DFT results

According to SCAN, Fr2KInCl6 [Fm-3m] has a V/N of 32.9 Å³/atom. According to MACE-MPA-0 (machine-learned potential), Zr4MoN5 [R-3m] has an enthalpy of formation of -1.42 eV per atom. At the MN12-SX level, Mg3Nb6O11 [P-3m1] shows a calculated minimum direct band gap of 1.832 eV. At the LDA level, Ag2Al2S3Te [C2] (+1.6% strain along [001], no Poisson relaxation) shows a calculated bandgap of 1.35 eV. According to PBEsol+DMFT, CoPt3 [Pm-3m] (+1% strain along [001], no Poisson relaxation) has a largest local d moment surviving at long times in the paramagnet of 1.702 μB, a highest instantaneous on-site magnetic moment of the d electrons of 1.956 μB and a quasiparticle mass renormalisation of 3.501. According to PBEsol, Au7In2Ga2 [C2/m] ((001) plane strained biaxially by -0.5%) has a V/N of 19.3 Å³/atom. At the r2SCAN level, CuNi5Al2 [I4/mmm] shows a mass density of 7.710 g/cm3, a mean NN distance of 2.487 Å, an a-axis lattice constant of 5.063 Å, a c of 6.906 Å and a mean bond length between the Cu site and its 12 nearest neighbours of 2.502 Å. At the PBEsol+SOC level, CoIr4Fe3 [I4/mmm] shows a calculated bandgap of 0.00 eV. According to SG4, Na2CaBe2F8 [R-3m] (remark: doubtful) has a directional harmonic mean hole mass ⟨1/mh*⟩⁻¹ of 4.104 m₀. According to PBEsol, RbYbSe2 [P6_3/mmc] has an elastic stiffness c33 of 75.00 GPa, an elastic stiffness c44 of 25.11 GPa, a VRH Poisson's ratio of 0.244, a longitudinal acoustic velocity (polycrystalline average) of 3.509 km s⁻¹, a S-wave velocity of the polycrystalline material of 2.041 km s⁻¹ and a θD from elastic constants of 220.5 K. According to HSE06, Sc4SnAsTe2 [P2/m] has an enthalpy of formation of -1.25 eV per atom. At the RPA@r²SCAN level, InScAl2N4 [P3m1] (remark: doubtful: it includes the strain energy of another functional's geometry) shows an enthalpy of formation of -1.15 eV per atom. According to HSE06, UAl2 (uranium dialuminide) [Fd-3m] has a calculated bandgap of 0.00 eV. Experiment gives it a band gap of 0 eV (a metal, no gap). At the TM level, PbReF6 [R-3m] shows a magnetic moment per atom of 0.38 μB/atom. According to HSE06+D3(BJ), Hf2NbSe2Te4 [P3m1] (remark: doubtful: it includes the strain energy of another functional's geometry) has an enthalpy of formation of -0.97 eV per atom. At the PBEsol level, Mn5Ni [Amm2] shows a V/N of 10.3 Å³/atom. According to r2SCAN, NbWIrCu [Pmm2] has an enthalpy of formation of -0.11 eV per atom. At the PBEsol level, 1T-Li2NiO2 (parallel spin configuration) shows a largest single-site spin moment (m_max) of 1.499 μB. At the PET-MAD-S 1.6+D3(BJ) (machine-learned potential) level, PbCd4Se5 [Imm2] (uniaxial [001] strain of -3%) shows a strain energy of 0.884 meV/atom and a uniaxial tensile stress (negative in compression) of -0.286 GPa. According to HSE06, LaHfSbO6 [P312] (under biaxial strain of +1% in the (11-20) plane, other dimensions fixed) has a calculated bandgap of 5.12 eV. According to PET-OMat-S (machine-learned potential), Ga2NSb [P3m1] (under 15 GPa) (remark: without LO-TO splitting) has a maximum zone-center phonon frequency (no LO-TO splitting) of 604 cm-1. At the r2SCAN level, RbRaF6 [P-3] shows a V/N of 17.5 Å³/atom. According to r2SCAN, monoclinic WO3 [P21/c] has a V/N of 13.6 Å³/atom. In experiments on it, the volume is 13.24 Å³/atom (diffraction). At the r2SCAN level, orthorhombic lanthanum indate [Pnma] ((001) plane strained biaxially by +2.4%) shows a me* of 0.46 m₀.